DFT results

According to SevenNet-0 (machine-learned potential), tetragonal Lu2Si2O7 (lutetium pyrosilicate) in P43212 has a formation energy of -3.30 eV per atom. According to DFT-r2SCAN, the (001) facet of orthorhombic YbBr2 (ytterbium(II) bromide) in Pbcn (10.8 Å thin film) has an E_vac − E_VBM of 3.49 eV. According to MS1, a neutral Cr-site vacancy in tetragonal ZrCr2Al4 in I4/mmm (28-atom simulation cell) (remark: doubtful) has a spin polarisation near the Fermi level of 2.47 %, a total spin moment ms of the cell of 8.429 Bohr magnetons and a highest spin moment of any atom of 2.978 Bohr magnetons. At the r2SCAN+D3(BJ) level, a neutral In-on-S antisite defect in trigonal ordered In0.25Ga0.75Te0.75S0.25 in P3m1 (32-atom simulation cell) shows an average outward displacement of the defect's nearest neighbors of 0.000 angstrom and a largest atomic shift in the host crystal of 0.076 angstrom. At the HISS level, bixbyite scandia shows a calculated largest Eg near the Fermi energy of 6.642 eV and a calculated energy of the lowest unoccupied state relative to the highest occupied state of 6.642 eV. When Sc2O3 (Ia-3) is measured, the optical gap is 5.65 eV (polycrystal, Tauc analysis of the UV absorption edge). At the DFT-PBEsol level, a free-standing 2D crystal of monoclinic ordered Hf0.25Zr0.75S2 in P2/m (2 monolayers) shows an EA of 5.40 eV. At the WC level, the (110) facet of tetragonal YSc4 in I4/m (10.4 Å thin film) (remark: doubtful: it includes the strain energy of another functional's geometry) shows a surface energy σ of 1.32 J m-2. At the PET-OMAD-S+D3(BJ) (machine-learned potential) level, AgLiCdSiSeS3 in P1 shows a B0 of 56 GPa. According to r2SCAN+D3(BJ)-ATM, trigonal TaSn4S7Se3 in P3m1 has a DOS within ~0.4 eV of EF of 0.174 states/eV per atom. According to DFT-PBEsol, the (110) surface of TiAuZn2 in Fm-3m (6.6 Å film) has a DOS within ~0.2 eV of EF of 0.757 states/eV per atom. According to optB88-vdW, the (11-20) facet of rhombohedral La2BiTe in R-3m (6.9 Å thin film) has a work function φ of 3.40 eV. According to DFT-PBEsol, tetragonal Hf2WSi2 in P4/mbm has a formation energy of -0.77 eV per atom. At the HISS level, a neutral H interstitial in Si in P2221 (72-atom cell) shows a calculated largest Eg near the Fermi energy of 0.879 eV, a calculated energy of the lowest unoccupied state relative to the highest occupied state of 0.879 eV, a total spin moment ms of the cell of 1 Bohr magnetons and a highest spin moment of any atom of 0.177 Bohr magnetons. As measured, undoped Si (Fd-3m) has a band gap of 1.17 eV (0 K). At the DFT-r2SCAN level, the (100) surface of K2CdSbH in P21/m (14.1 Å film) shows an E_vac − E_VBM of 2.04 eV. According to MACE-MPA-0 (machine-learned potential), trigonal W2RuIr4Cu in P3m1 has a Voigt–Reuss–Hill shear modulus of 125.7 GPa, an E_Hill of 331.6 GPa, a stiffness matrix element C11 of 522.6 GPa, a stiffness matrix element C12 of 227.6 GPa, a stiffness matrix element C13 of 197.6 GPa and a stiffness matrix element C33 of 475.0 GPa. According to PBEsol+DMFT, monoclinic Sc2CrMnCSi2 in Cm has a largest persistent d-electron local moment in the paramagnet of 0.473 Bohr magnetons, a largest unscreened (instantaneous) d-shell local moment of 1.969 Bohr magnetons and a m*/m_band of 1.359. At the LDA+U level, KMgCuS2 in P-1 shows a calculated largest Eg near the Fermi energy of 2.511 eV and a calculated energy of the lowest unoccupied state relative to the highest occupied state of 2.511 eV. According to DFT-r2SCAN, a neutral Si-site vacancy (next to 2 Hf, 1 Mo, 9 Si and 2 W) in orthorhombic HfWMo2Si8 in Cmmm (24-atom simulation cell) (remark: doubtful: a label or description may not fit the structure that was computed) has a DOS within ~0.4 eV of EF of 0.347 states/eV per atom. At the SCAN+rVV10 level, the (101) facet of cristobalite-type germania in P41212 (4.1 Å thin film) shows an E_vac − E_VBM of 8.70 eV. According to DFT (LDA), the (11-20) facet of rhombohedral Fe4Ni3 in R3m (6.2 Å thin film) has a DOS within ~0.2 eV of EF of 1.086 states/eV per atom, a spin polarisation near the Fermi level of -64.65 % and a highest spin moment of any atom of 3.073 Bohr magnetons. At the r2SCAN+D3(BJ) level, an As atom occupying a Se lattice site (site 8 of 9) in trigonal VPt4SSe9 in P3m1 (substitution level 1/27) (remark: doubtful: the cells may differ in a second way, such as a distortion that only some of them made, so their differences needn't come from the stated change) shows a DOS within ~0.4 eV of EF of 0.262 states/eV per atom, a spin polarisation near the Fermi level of 39.21 %, a total spin moment ms of the cell of 4.013 Bohr magnetons and a highest spin moment of any atom of 1.611 Bohr magnetons. At the DFT-HSE06 level, the (010) facet of monoclinic ordered Ga0.2Al0.8P0.4Sb0.6 in Cm (8.3 Å thin film) shows a calculated Eg^dir of 1.725 eV. According to DFT-HSE06, a Pb atom occupying a Bi lattice site in cubic PtBiSe in P213 (substitution level 1/8) has a DOS within ~0.4 eV of EF of 0.359 states/eV per atom. According to DFT-HSE06, monoclinic Li2Ni13Au5 in C2/m (middle one of the dopant pairs) (remark: doubtful: the run may have ended in a false, metastable or unconverged electronic or spin state) has a DOS within ~0.4 eV of EF of 0.251 states/eV per atom, a spin polarisation near the Fermi level of -15.69 %, a total spin moment ms of the cell of 11.67 Bohr magnetons and a highest spin moment of any atom of 1.024 Bohr magnetons. At the DFT-HSE06 level, the (010) facet of monoclinic Y4AlCl5 in C2/m (5.6 Å thin film) shows a calculated band gap of 0.00 eV. At the DFT-r2SCAN level, the (010) facet of monoclinic Sc2PtSn in P21/m (8.8 Å thin film) shows a work function φ of 3.79 eV. At the DFT-HSE06 level, monoclinic ordered Sn1.5Si0.5GeN4 in Cm shows a crystal density of 6.827 g/cc, a mean nearest-neighbour (NN) spacing of 1.953 angstrom, a lattice parameter a of 10.43 angstrom, a b of 6.085 angstrom, a unit-cell parameter c of 6.019 angstrom and a conventional unit-cell parameter β of 125.2 °. According to DFT-HSE06, Sc3Rh2Al in P4/mmm (remark: doubtful: it includes the strain energy of another functional's geometry) has a formation energy of -1.00 eV per atom. At the DFT-PBEsol level, a S atom occupying a Se lattice site (next to 1 Cu and 2 In) in tetragonal CuIn4AlSe8 in P-42m (substitution level 1/16) shows a substitutional energy of -0.13 eV. At the vdW-DF-C09 level, cubic Ti4P3 in I-43d shows a DOS within ~0.4 eV of EF of 0.700 states/eV per atom. According to HISS, a Bi atom occupying a Nb lattice site in rhombohedral Hf3NbN4 in R-3m (substitution level 1/4) has a DOS within ~0.4 eV of EF of 0.248 states/eV per atom. At the SOGGA level, tetragonal TiCo4Ni4 in I4/mmm shows a DOS within ~0.4 eV of EF of 1.142 states/eV per atom, a spin polarisation near the Fermi level of -55.66 % and a highest spin moment of any atom of 1.392 Bohr magnetons.